| Compound | Symmetry | Functional | Elastic stiffness coefficient c33 [GPa] | Elastic stiffness coefficient c44 [GPa] | Elastic stiffness coefficient c66 [GPa] | lab value |
|---|---|---|---|---|---|---|
| NaCl-type KI | - | r2SCAN meta-GGA | 30.4 | 3.9 | 3.9 | C44 = 3.7 GPa (cubic, single crystal, 298 K) |
| YbAgGe | P6̄2m | DFT (PBEsol) | 110 | 56.3 | 34.9 | C33 = 39.7 GPa (hexagonal, single crystal, 4.2 K, zero field, ultrasonic phase comparison), C44 = 34.4 GPa (ZrNiAl type, single crystal, 4.2 K, ultrasonic phase comparison), C66 = 25 GPa (hexagonal, single crystal, 4.2 K, zero field, ultrasonic phase comparison) |
| zinc-blende GaAs | F-43m | RPBE | 92.5 | 48.8 | 48.8 | C44 = 59.52 GPa (single crystal, 298 K) |
| cubic SrF2 | Fm-3m | revTPSS | 119 | 33.6 | 33.6 | C44 = 31.87 GPa (single crystal, 300 K) |
| antifluorite Mg₂Sn | Fm3̄m | DFT (PBE) | 71.9 | 31.4 | 31.4 | C44 = 36.6 GPa (300 K) |
| MoB-type WB | - | optB86b-vdW | 586 | 224 | 254 | - |
| NbFeSb | F4̄3m | PBE+D3 | 339 | 72.2 | 72.2 | - |
| fluorite CaF₂ | - | rVV10 | 164 | 32.1 | 32.1 | C44 = 34.7 GPa (cubic, single crystal, 298 K), C66 = 33.8 GPa (fluorite, single crystal) |
| cubic NaClO₃ | - | HSE06+D3 | 61.1 | 13.8 | 13.8 | C44 = 12 GPa (single crystal, diffuse X-ray scattering) |
| cubic EuF₂ | - | vdW-DF3-opt2 | 117 | 29.6 | 29.6 | C44 = 31.7 GPa (fluorite, single crystal, 77 K, ultrasonic) |
| Re₂C | P6₃/mmc | r2SCANh | 1044 | 281 | 280 | - |
| monticellite (CaMgSiO₄) | Pnma | SCAN | 228 | 66.1 | 55.9 | - |